Simulation summary

Calculations on GdOH in R-3m (+3% equibiaxial strain in (0001)) with HSE yield a computed E_gap of 3.77 eV. Calculations on NaScAsH in P6₃mc (fixed NaAlAsH cell) with HSE yield a computed minimum vertical band gap of 2.470 eV. With HSE, we obtain for blue gold (AuIn₂) (+1.5% [111] uniaxial strain, lateral dimensions fixed) a computed E_gap of 0.00 eV. Measurements on unstrained AuIn2 (Fm-3m) find a band gap of 0 eV (a metal, no gap). With PET-OMAD-S (machine-learned potential), we obtain for CuGa₂Te₄ in P-42m a shear modulus (VRH average) of 14.88 GPa, an E_Hill of 39.34 GPa, an energy relative to the Fmm2 phase of 1.47 meV atom⁻¹, a νH of 0.322, a vL (polycrystal) of 3.079 km s⁻¹ and a shear sound speed (polycrystalline) of 1.577 km s⁻¹.